Calculated properties

Formula & Space group & Case & measured & Method & Remark & Result \\
\hline
ordered Ga$_{0.6}$Al$_{0.4}$As$_{0.8}$Sb$_{0.2}$ & Imm2 & neutral Ga-on-Al antisite (next to 2 As and 2 Sb), 30-atom cell & - & GGA-PBE & - & calculated widest gap near the Fermi level 0.296 eV; calculated gap between filled and empty levels 0.296 eV \\
ordered Hf$_{0.75}$Zr$_{0.25}$N & Pm$\bar{3}$m & - & - & revTPSS & - & density of states within about 0.4 eV of the Fermi level 0.312 states/eV per atom; energy of mixing from ZrN and HfN in the Fm-3m structure 2.951 meV/atom \\
CdZn4S4Te & R3m & - & - & PBE+D3(BJ) & doubtful: the gap is so narrow that the bands may be inverted & mean electron mass 0.13 m_e \\
Rb$_{4}$FeSbCl$_{12}$ & P4/mmm & neutral Cl vacancy (site 2 of 4), 36-atom cell & - & GGA-PBE & - & density of states within about 0.4 eV of the Fermi level 0.240 states/eV per atom; net spin moment of the cell 9.005 μB; largest spin moment on one atom 3.746 μB \\
TaNb$_{2}$P$_{3}$ & C2 & - & - & GGA-PBE & - & calculated gap between filled and empty levels 0.000 eV \\
GeSi2 & C2/m & (001) surface, 22.5 Å film, hydrogen-capped & - & DFT-LDA & - & ionization energy 4.16 eV \\
WAs$_{2}$ & C2/m & (100) surface plane, 16.0 Å film & - & revPBE & - & work function 4.50 eV \\
Pt$_{3}$Ni$_{5}$Si$_{8}$ & Pm & Fe incorporated on the Ni sublattice (site 5 of 5), 1 in 10 & - & DFT-LDA & - & density of states within about 0.4 eV of the Fermi level 0.295 states/eV per atom \\
Ti$_{3}$Se$_{4}$ & P6$_{3}$/m & - & - & GGA-PBE & - & density of states within about 0.4 eV of the Fermi level 0.633 states/eV per atom \\
KO$_{3}$Br & R3m & (11$\bar{2}$0) surface plane, 12.1 Å film & - & PET-OMat-S (machine-learned potential) & - & surface energy 0.10 J/m2 \\
InGaSbBi & R3m & (11$\bar{2}$0) surface plane, 6.8 Å film & - & GGA-PBEsol & - & mean distance to the nearest neighbour 2.739 Å; distance between the film's outermost nuclei 5.328 Å; shortest distance between two atoms 2.667 Å \\
ordered Ta$_{0.875}$Nb$_{0.125}$C & C2/m & neutral Ta vacancy (site 1 of 4), 32-atom cell, from the pure elements & - & PET-OMAD-S (machine-learned potential) & - & defect formation energy 4.39 eV \\
ordered Ge$_{0.25}$Si$_{0.75}$O$_{2}$ & C2 & neutral O vacancy (site 4 of 4), 24-atom cell, from the pure elements & - & GGA-PBE & doubtful: it includes the strain energy of another functional's geometry & defect formation energy 4.79 eV \\
In2AlPAs2 & P3m1 & (11-20) surface, 8.4 Å film & - & PBEsol+D3 & - & electron affinity 3.85 eV \\
WIrRu$_{2}$O$_{8}$ & P2/m & - & - & PET-OMat-S (machine-learned potential) & - & bulk modulus 242 GPa \\
Zr$_{3}$CN$_{2}$ & I4/mmm & Cl incorporated on the N sublattice, 1 in 10 & - & WC & doubtful: it includes the strain energy of another functional's geometry & substitution energy 3.59 eV \\
ZrWN$_{2}$ & P$\bar{6}$ & - & - & PET-MAD-S 1.6 (machine-learned potential) & - & bulk modulus 282 GPa \\
Cd2SnGeO6 & R3 & Al substituting for Ge, 1 in 4 & - & GGA-PBEsol & doubtful & net spin moment of the cell 0.449 μB; largest spin moment on one atom 0.027 μB \\
CaC$_{2}$ & I4/mmm & neutral C vacancy, 48-atom cell & - & r²SCAN & doubtful: the moment doesn't fit the electron count, so bands are partly filled on this k-mesh & net spin moment of the cell 2.148 μB; largest spin moment on one atom 1.527 μB \\
CsAg$_{3}$S$_{2}$ & C2/m & - & volume = 24.09 Å³/atom (diffraction) & r²SCAN & - & volume 24.4 Å³/atom \\
ordered Mg$_{0.5}$Zn$_{0.5}$O & P3m1 & (11$\bar{2}$0) surface plane, 8.2 Å film & - & GGA-PBE & - & mean distance to the nearest neighbour 1.944 Å; distance between the film's outermost nuclei 6.645 Å; shortest distance between two atoms 1.886 Å \\
L12 PtCu$_{3}$ & - & (111) surface plane, 4.3 Å film & - & r²SCAN & - & work function 5.11 eV \\
TiSnS$_{4}$ & P2/m & sheet, 1 layer & - & GGA-PBE & - & calculated band gap 0.00 eV \\
CsCl-type AlRu & - & - & - & rSCAN & - & density of states within about 0.4 eV of the Fermi level 0.713 states/eV per atom \\